Simulation summary

Si2N2O (Cmc21) | OFR2 | formation energy: -1.69 eV per atom; vs measured: formation enthalpy -888 kJ/mol (powder, 298.15 K, Knudsen-cell mass spectrometry)